First-principles data

| compound | symmetry | system | theory | remark | highest Γ-point phonon frequency [cm-1] | measured |
|---|---|---|---|---|---|---|
| SnGeO4 | Cmmm | -1.5% uniaxial strain along [001] | DFT-PBE | without LO-TO splitting | 736 | - |
| rutile O₂Ti | #136 | biaxially strained by +1.5% in the (001) plane, cell otherwise fixed | DFT-PBEsol | without LO-TO splitting | 761 | unstrained O2Ti (rutile, P42/mnm): highest zone-centre phonon 826 cm⁻¹ (Raman-active B2g mode) |
| InWO2 | R-3m | - | PET-OMAD-S (machine-learned potential) | without LO-TO splitting | 573 | - |
| HfO₄Sn | #115 | at the lattice parameters of HfTiO₄ | DFT-PBE | without LO-TO splitting | 730 | - |
| B1 MgS | - | - | DFT-PBEsol | without LO-TO splitting | 244 | highest zone-centre phonon 240 cm⁻¹ (infrared spectroscopy) |
| In2AlP2Sb | Imm2 | - | DFT (r2SCAN) | without LO-TO splitting | 373 | - |
| CoFe₃Ni₈ | #47 | - | EAM (force field) | without LO-TO splitting | 311 | - |
| AgCo₂Cu₃ | #6 | - | MACE-MPA-0 (machine-learned potential) | without LO-TO splitting | 258 | - |
| zinc-blende CdS | #216 | pressure: 2 GPa | DFT-PBEsol | without LO-TO splitting | 248 | CdS (F-43m): highest zone-centre phonon 246 cm⁻¹ (film, 4.1 nm, 100 K, in situ resonant Raman) |
| AsGa | - | pressure: 4 GPa | DFT-PBE | without LO-TO splitting | 270 | AsGa (F-43m) at ambient pressure: highest zone-centre phonon 267.5 cm⁻¹ (zone-centre TO phonon) |
| ordered Hf₀.₅Ti₀.₅O₂ | #119 | biaxially strained by -2.4% in the (001) plane, cell otherwise fixed | DFT-PBE | without LO-TO splitting | 733 | - |
| 1T-TiSe2 | P-3m1 | -1.6% biaxial strain in the (0001) plane | r²SCAN+rVV10 | without LO-TO splitting | 316 | - |
| ClFPb | #194 | uniaxially strained by -0.5% along [0001] | DFT-PBE | without LO-TO splitting | 237 | - |
| fluorite-type LaH2 | Fm-3m | - | PET-OMAD-S (machine-learned potential) | without LO-TO splitting | 788 | - |
| Sn6SSe3Te2 | C2/m | - | PET-MAD-S 1.6 (machine-learned potential) | without LO-TO splitting | 153 | - |
| ordered Cd₀.₅Zn₀.₅Te | #156 | ε_biax = +1.5% in the (0001) plane | CHGNet 0.3.0 (machine-learned potential) | without LO-TO splitting | 122 | - |